Calculated properties

| crystal | space group | method | bulk modulus [GPa] | expt. |
|---|---|---|---|---|
| Nb₂Cr₂C₃ | C2/m, No. 12 | r2SCAN | 229 | - |
| Ca₂SnO₄ | Pbca, No. 61 | r2SCAN | 132 | Ca2SnO4 (orthorhombic Pb2PtO4-type, Pbam): bulk modulus = 125 GPa (300 K, high-pressure synchrotron powder XRD) |
| Ca3C3Cl2 | Cmcm | r2SCAN+rVV10 | 65 | - |
| Hf3Ni3Sb4 | I-43d | r2SCAN+rVV10 | 139 | - |
| TiTe₅ | Cmcm, No. 63 | r2SCAN+D3 | 26 | - |
| Bi₁₃O₂₀ | I23, No. 197 | r2SCAN | 57 | - |
| Mg5CdO6 | C2/m | r2SCAN | 161 | - |
| MgBeSe2 | I-42d | r2SCAN+rVV10 | 64 | - |
| CdInON | Pca2₁, No. 29 | r2SCAN | 121 | - |
| B2 ScCd | Pm3̄m, No. 221 | r2SCAN | 74 | - |
| Li4F3 | P4/mmm | r2SCAN | 34 | - |
| Cu₄Sn | I4/m, No. 87 | r2SCAN | 133 | - |
| Ti₂V₂C₃ | C2/m, No. 12 | r2SCAN+rVV10 | 219 | - |
| In₄AsTe₃ | I4/mmm, No. 139 | r2SCAN+rVV10 | 55 | - |
| iseite (Mn₂Mo₃O₈) | - | r2SCAN | 173 | - |
| Ta₅Ni | C2/m, No. 12 | r2SCAN | 207 | - |
| Mg2B2O5 | P-1 | r2SCAN | 129 | - |
| VFe2B4 | Immm | PBEsol | 310 | - |
| TiV₇ | R3̄m, No. 166 | r2SCAN | 123 | - |
| CaCu3Co4O12 | Im-3 | r2SCAN | 231 | - |
| Zr₂Ta₃Si₄ | P2₁/c, No. 14 | r2SCAN | 189 | - |
| ThGa2 | I41/amd | r2SCAN | 102 | - |
| Y₄Ga₂N | I4/mmm, No. 139 | r2SCAN+rVV10 | 79 | - |
| Ti₂Si₃ | Fmmm, No. 69 | PBEsol | 143 | - |